DFT results

| Compound | Symmetry | System | Theory | Remark | Result | measured |
|---|---|---|---|---|---|---|
| Rh(111) (A1)/NiAl(110) (CsCl prototype) heterojunction | - | listed from the bottom up, matched at 13:7 surface cells, strained by up to 0.8%, close-packed rows parallel | RPBE | the same calculation in r2SCAN missed its lab check; an idealized interface | adhesion work of NiAl atop Rh 3.41 J m⁻² | - |
| clean monoclinic HfO₂(001) surface | - | surface O atom (bonded to 4 Hf; 2.6 Å below the surface's top heavy atom; one of 4 alike) | r²SCAN on r²SCAN+rVV10 geometries | the surface is metastable, as it has a lower form | initial-state Bader charge of O (no core hole) -1.33 e; Bader charge on core-ionised O, counting the hole's positive charge -0.81 e | - |
| gas-phase dissociative ionization e⁻ + GaMe(OAc) → GaMe⁺ + OAc + 2 e⁻ | - | - | B2GP-PLYP-D3(BJ)//ωB97X-D3(BJ) | not checked against measurements | 0 K thermochemical threshold energy 10.88 eV | - |
| amorphous silicon oxycarbide with 9% C and without H, containing one interstitial Al atom | - | charge 0, mean over cells' lowest sites | r2SCAN | not checked against measurements; the glass is a bond-switching model | formation energy with μ_Al = E(bulk Al) 0.67 eV; insertion energy relative to an isolated Al atom -2.92 eV | - |
| silicon dangling bond back-bonded to three silicon atoms near the interface of HfSiO₄ with Si(001) | - | 0.6 Å into the Si from interface 1, the upper (001) face of Si against HfSiO4, total charge 0, reaction: Si• + H2 → Si-H + H | LC-ωPBE | one path at one site in one model; the released atom ends up bonded, not free; the products have a lower arrangement; the same calculation in HSE06 missed its lab check | final-state energy relative to the isolated neutral dangling bond and gas-phase H₂ 1.02 eV | - |
| Mg-doped polar orthorhombic Hf₀.₅Zr₀.₅O₂ (Pca2₁) with Mg on 3.12% of cation sites and charge-compensating vacancies on 1.56% of O sites | - | (001) film at -1% biaxial strain, one quasi-random Zr16Hf15MgO63 cell | LDA | not checked against measurements | mean static relative permittivity at constant strain 22.2; εzz^S (static, z along the film normal) 23.9; tr(ε∞)/3 5.26; clamped static relative permittivity along a (long axis) 19.3; κ along b (static, fixed strain) 23.5; εc at fixed strain (static, polar axis) 23.9 | - |
| AlN | No. 186 | 90° basal-plane Shockley partial, Burgers vector 1/3⟨1-100⟩, line along ⟨11-20⟩, glide plane (0001), lowest core structure found, dipole array with cores 14 Å apart | dielectric-dependent r²SCAN hybrid on r²SCAN geometries | not checked against measurements; a split core, whose energy depends on the cell | total energy per unit length of dislocation line, E_core + Eel + ESF, Al/N core average 1.644 eV/Å | - |
| gaseous GaF(NH2)⁺ | - | singlet, cation of: amidofluorogallium | ωB97X-D3(BJ) | - | Hirshfeld atomic charge of Ga 1.09 e; Hirshfeld atomic charge of F -0.17 e; q_Hirshfeld(NH2 ligand) 0.08 e | - |
| AlCl₃ on the wurtzite ZnO (101̄0) surface, bare | - | coverage 0.75 per nm², intact | RPBE-D3//r²SCAN+rVV10 | not checked against measurements; counts from the monomer, though the vapour can be largely dimers | binding energy to the surface (negative if bound) -3.39 eV | - |
| short-circuited Ru(0001)/Hf₀.₅Zr₀.₅O₂(111)/Ru(0001) capacitor with a polar Pca2_1 film | - | 6 cation planes thick, ordered alloy, hcp Ru strained to fit the film, abrupt single-domain model, polarization counted from cubic fluorite, with 1/2 N added for each outermost cation at its top interface, polarized toward the top interface | RPBE on r²SCAN+rVV10 geometries | not checked against measurements | ΔΦBn (top interface, vs. stoichiometric interface) 0.13 eV | - |
| two-atom system of uncharged Co and Sb in free space | - | lowest electronic state found, the interaction energy over the bare nuclei's repulsion | scalar-relativistic r²SCAN | not checked against measurements; r2SCAN's free Co atom has a configuration that isn't the lowest in CCSD(T) | screening function φ(1.6 Å) 0.000731; screening function φ(1.8 Å) 0.000178; screening function φ(2 Å) -8.93e-05; screening function φ(2.2 Å) -0.000212 | - |
| zinc-blende ZnSe | F-43m | P on Zn's site, with the pure elements as reservoirs | HSE06 | not checked against measurements | formation energy at the VBM for charge state -1 6.18 eV | - |
| Pd5Pb3 | C2/c | r2SCAN structure, axes c < b < a | r²SCAN+SOC | - | ρλ product (constant mean free path, from the direction-averaged conductivity) 20.9 ×10⁻¹⁶ Ω m² | - |
| gaseous P2H4 | - | name: diphosphane | binary-encounter-Bethe (BEB) theory on Hartree-Fock orbitals with an ωB97M-V threshold | not checked against measurements | total electron impact ionisation cross-section at 70 eV 8.81 Å²; total electron impact ionisation cross-section at 100 eV 8.14 Å²; total electron impact ionisation cross-section at 200 eV 5.97 Å²; total electron impact ionisation cross-section at 500 eV 3.29 Å²; total electron impact ionisation cross-section at 1000 eV 1.94 Å² | - |
| Heusler ScNi2Sn | Fm-3m | - | PBEsol | - | unit-cell parameter a 6.175 angstrom | a = 6.228 Å (diffraction) |
| ZnMgY | No. 189 | r2SCAN structure | r²SCAN + Boltzmann transport with a constant mean free path | not checked against measurements | three-axis-averaged transverse orbital Δρ/ρ(0) at Bℓ = 100 T nm (ℓ the mean free path) 2.8 %; three-axis-averaged transverse orbital Δρ/ρ(0) at Bℓ = 1000 T nm (ℓ the mean free path) 60 %; ordinary (orbital) longitudinal magnetoresistance averaged over three axes at a field–mean-free-path product of 100 T nm 1.4 %; ordinary (orbital) longitudinal magnetoresistance averaged over three axes at a field–mean-free-path product of 1000 T nm 27 % | - |
| O interstitial at the asymmetric 70° (10 6̄ 4̄ 1)/(8 6̄ 2̄ 9̄) grain boundary in hcp Ru | - | site ranked 2 of 137 from the most stable by a learned potential, 0.99 solute atoms per nm² | PBEsol + Landauer transport | the same calculation in r2SCAN missed its lab check on pure metals' clean boundaries | impurity-induced excess boundary resistance (resistance × area) 0.064 fΩ m²; RA product 0.827 fΩ m²; electron reflection coefficient R (mean), (10 6̄ 4̄ 1) side incidence 53.7 %; electron reflection coefficient R (mean), (8 6̄ 2̄ 9̄) side incidence 59.3 %; G/A (Landauer) 0.6834 ×10¹⁵ S/m² | - |
| CoSi₂ | No. 225 | self-supporting film (orientation (111), thickness 3.99 nm), 39 atomic layers, both faces Si-terminated and cut 0.77 Å above the next Co layer, 300 K, current along [10-1] | RPBE on rescaled r²SCAN geometries | not checked against measurements | ballistic conductance per width G/W at -0.2 eV relative to the Fermi level 41.4 G₀/nm; ballistic conductance per width G/W at -0.1 eV relative to the Fermi level 39.2 G₀/nm; ballistic conductance per width G/W at +0.1 eV relative to the Fermi level 36.2 G₀/nm; ballistic conductance per width G/W at +0.2 eV relative to the Fermi level 33.5 G₀/nm | - |
| the gas-phase reaction GeH3(NEtMe) → GeH3(NHMe) + C2H4 | - | - | CCSD(T)//PBE0-D3(BJ) | not checked against measurements | ΔH‡ (298 K), one step 267.9 kJ mol⁻¹ | - |
| pseudomorphic niobium on gold (100) | - | - | rev-vdW-DF2 | the same calculation in r2SCAN+rVV10 missed its lab check on wetting; the program warned about an electronic state | Eb per atom at 1 ML vs. free atoms (positive = bound) 6.47 eV | - |
| α-quartz SiO2 | P3221 | B on Si's site | r²SCAN with HSE06 band edges + a polaron self-interaction correction | this method missed its lab check on levels | zero-phonon energy for electron capture at a centre of charge 0 4.88 eV; Franck–Condon shift for electron capture at charge 0 1.52 eV; average vibrational quantum for electron capture by a centre of charge 0 105 meV; lower-bound estimate of the Huang–Rhys parameter S for electron trapping in charge state 0 14.5; classical CC-diagram barrier to nonradiative electron trapping by a defect of charge 0 1.87 eV; emission linewidth at 300 K for electron capture by the 0 charge state 0.96 eV | - |
| bare Ni(110) following hydrogen adsorption, 11.8 × 10¹⁴ cm⁻² H added | - | removal of one surface atom as Ni(g), 0.68 nm² cell | r²SCAN+rVV10 | not checked against measurements; an upper bound; its electronic state is in doubt | E_rem, lowest value among the sites found, any ligands sourced from the surface 5.21 eV | - |
| ZB GaN containing 33.3% dysprosium (cation basis) | - | stress-free, one quasi-random Ga32Dy16N48 cell | r2SCAN | not checked against measurements | energy relative to the wurtzite phase 66.4 meV per formula unit | - |
| ordered InAs₀.₂₅P₀.₇₅ | No. 215 | Cᵢ, an ordered alloy | HSE06 | a lower state may be missing; this method missed its lab check | lowest stable charge state 0.00 e | - |
| the reaction Mo(CH2CHCH2)Cp(CO)2* + O* → Mo(CH2CHCH2)Cp(CO)* + CO2* on Mo(321) | - | - | RPBE//rev-vdW-DF2 | the barrier may be far too high, as the path may not begin at the reactant's lowest pose; only an estimate, as no saddle converged | transition-state energy relative to the separately adsorbed reactants 3.07 eV | - |
| clean (111) facet of Cu | - | reaction RuO4 → RuO3* + O*, 0.88 nm² cell, gas at 10 Pa | transition-state theory on optB88-vdW//r²SCAN+rVV10 | r2SCAN+rVV10 missed its lab check on sticking probabilities; a higher saddle may lie on the way; the product can fall back, so it assumes a further step that takes 1 s | log10 of net reaction events per site per second at 150 °C, disregarding competing reactions -4.2; log10 of net reaction events per site per second at 250 °C, disregarding competing reactions -3.3; log10 of net reaction events per site per second at 350 °C, disregarding competing reactions -2.7; log10 of net reaction events per site per second at 450 °C, disregarding competing reactions -2.2 | - |
| γ-InSe | - | Sn_Se, on the 3a site with 3 In neighbours at a mean 2.65 Å | HSE06 | - | emission linewidth at 300 K for hole capture by the -1 charge state 0.24 eV | - |
| second intermediate in the aqueous cleavage of the Si-O bond of Si(OSi(OH)3)F2-OSi(OH)3 (a cluster model of SiO2) by F⁻ | - | 3 further explicit waters, etchant at 1 mol/L, associative path; at this point: adduct | ωB97M-V/SMD//B3LYP-D4 | - | Si-O WBO (bond to leaving group) 0.56; IAO charge on the central Si atom 1.94 e; IAO charge q(O) of the leaving atom -1.04 e | - |
| gas-phase reaction MoCp2 + Si(NH2)4 → MoH(NHSi(NH2)3)Cp2 | - | second reactant: a molecular model of an amino group; surface modeled: silicon nitride | PW6B95-D3(BJ)//ωB97X-D3(BJ) | not checked against measurements | H(TS) − H(separated reactants) at 298 K on the singlet (S = 0) surface 47.5 kJ mol⁻¹ | - |
| gaseous Ga(SMe)2 | - | name: bis(methanethiolato)gallium | ωB97M-V//ωB97X-D3(BJ) | not checked against measurements | adiabatic IE 6.71 eV | - |
| Si(110) covered with hydrogen except at the reacting site | - | band of the rock of GeH3 bonded to Si (mixed with the motion of the slab's own bonds; 2 modes per cell) at the reacting site before the step GeH3* → GeH* + H2(g) (at two bonded surface atoms (Si-GeH3 and Si-H)), 1.3 nm² cell | PBEsol | not checked against measurements; rough, from few k-points | IR intensity per cell summed over both in-plane directions 2.4 km/mol | - |
| a free-standing (11-20) film of 8 cation layers cut from α (corundum, R-3c) Al2O3 | - | indexed on a 4.8 × 4.8 × 13.0 Å cell, bare | r²SCAN+rVV10 | the same calculation in HSE06 missed its lab check; the k-mesh can miss a band edge | depth of the bulk valence band maximum below the average of the two surface vacuum levels 8.82 eV | - |